First-principles data

formula	space group	system	functional	remark	result	measured
Heusler Rh2CuSn	Fm-3m	-	DFT-LDA	-	volume 14.0 Å^3/atom	volume = 14.51 Å³/atom (diffraction)
AlAu	P6/mmm, #191	-	optB86b-vdW	-	density of states within about 0.2 eV of the Fermi energy 0.364 states/eV per atom	-
VZnGe	P4/nmm, #129	-	BLYP	-	density of states within about 0.2 eV of the Fermi energy 0.614 states/eV per atom	-
AlFe<sub>2</sub>Mn	Fm-3m, #225	in the MnFe<sub>2</sub>Ga lattice	PBEsol+SOC	-	net magnetic moment μ 1.23 μB/atom	unstrained AlFe2Mn (L2_1, Fm-3m): saturation moment per atom = 0.395 μB
WAl<sub>6</sub>O<sub>12</sub>	R-3, #148	at p = 6 GPa	r2SCAN meta-GGA	-	lowest Γ-point phonon frequency excluding acoustic modes (imaginary reported as negative) 197.9 cm⁻¹; mean high-frequency relative permittivity 3.920; mean long-wavelength refractive index 1.980; signed birefringence (n<sub>ε</sub> − n<sub>ω</sub>) -0.036	-
Ga<sub>5</sub>AlCo<sub>4</sub>Ir<sub>2</sub>	I4/mmm, #139	-	r2SCAN meta-GGA	without LO-TO splitting	highest-frequency Γ mode without LO–TO splitting 347 cm⁻¹	-
Ga<sub>2</sub>SiSe	I-42d, #122	+1% equibiaxial strain in (100)	GGA-PBEsol	-	volume 23.2 Å^3/atom	-
TaAg2Al3	P4mm	-	GGA-PBEsol	-	volume 16.3 Å^3/atom	-
GeSi<sub>7</sub>C<sub>2</sub>	R3m, #160	biaxially strained by -3% in the (0001) plane, cell otherwise fixed	GFN1-xTB (tight binding)	-	density of states within about 0.2 eV of the Fermi energy 0.106 states/eV per atom; energy relative to the unstrained structure 24.44 meV/atom; average in-plane stress (σ<sub>xx</sub> + σ<sub>yy</sub>)/2 (tensile > 0) -7.557 GPa	-
PbNi<sub>3</sub>	Pm-3m, #221	-	r2SCAN meta-GGA	-	density of states within about 0.2 eV of the Fermi energy 0.681 states/eV per atom; average electron speed at the Fermi level 1.379 10⁵ m/s	-
Cd<sub>2</sub>Pb<sub>2</sub>S<sub>3</sub>Se	R-3m, #166	shear strain of +2.4% between the [1-100] and [0001] directions	HSE06 hybrid DFT	without LO-TO splitting	highest-frequency Γ mode without LO–TO splitting 251 cm⁻¹	-
PdSbSe	Pmn2<sub>1</sub>, #31	-	PET-MAD-S 1.6 (machine-learned potential)	-	volume 22.6 Å^3/atom	PdSbSe (P213): volume = 21.02 Å³/atom (diffraction)
CaAl<sub>2</sub>Si<sub>2</sub>O<sub>8</sub> (CAS2)	P-3, #147	-	AM05	without LO-TO splitting	highest-frequency Γ mode without LO–TO splitting 1148 cm⁻¹	-
InSbSe3	P21/m	-	rVV10	-	formation enthalpy -0.36 eV/atom	-
Mg3Sn2Se5	R-3m	-	GGA-PBEsol	-	formation enthalpy -0.89 eV/atom	-
Al<sub>4</sub>CuIr<sub>2</sub>	R-3m, #166	-	vdW-DF3-opt2	-	density of states within about 0.2 eV of the Fermi energy 0.264 states/eV per atom	-
ZnHg<sub>2</sub>CdTeS<sub>3</sub>	Cm, #8	-	GGA-PBEsol	-	Voigt–Reuss–Hill shear modulus 17.64 GPa; Young's modulus (Voigt–Reuss–Hill average) 47.86 GPa; maximum phonon frequency at Γ (simulation cell) 285.9 cm⁻¹; enthalpy of mixing ΔH<sub>mix</sub> from the Cm end members CdHg<sub>2</sub>ZnTe<sub>4</sub> and CdHg<sub>2</sub>ZnS<sub>4</sub> 54.84 meV/atom; isotropic Poisson ratio (VRH) 0.356; longitudinal wave velocity of the polycrystalline aggregate 3.489 km s⁻¹	-
MoNb<sub>2</sub>Hf	Immm, #71	-	LDA (VWN)	-	density of states within about 0.2 eV of the Fermi energy 1.131 states/eV per atom; average electron speed at the Fermi level 4.135 10⁵ m/s	-
ZnCdMg<sub>2</sub>Se<sub>4</sub>	R3m, #160	-	MS0	-	calculated band-gap energy 1.79 eV	-
TiNb2	P63/mmc	-	SCAN	doubtful: the cell and its end members may not have kept one structure	ΔE<sub>mix</sub> vs. P6/mmm Ti and P6/mmm Nb -1.120 meV/atom	-
HgAu<sub>2</sub>SiS<sub>2</sub>Se<sub>2</sub>	C2, #5	-	PBEsol+D3(BJ)	doubtful	electron band mass 0.56 mₑ	-
zinc-blende CdSe	F-43m	-3% uniaxial strain along [111]	Stillinger-Weber (force field)	-	energy relative to the unstrained structure 6.931 meV/atom; tension-positive uniaxial stress -2.651 GPa	-
PdPtAu2Cu2In2	C222	-	GAM	-	formation enthalpy -0.26 eV/atom	-
NbLaGe	P4/nmm, #129	-	r2SCAN+SOC	-	volume 23.6 Å^3/atom	-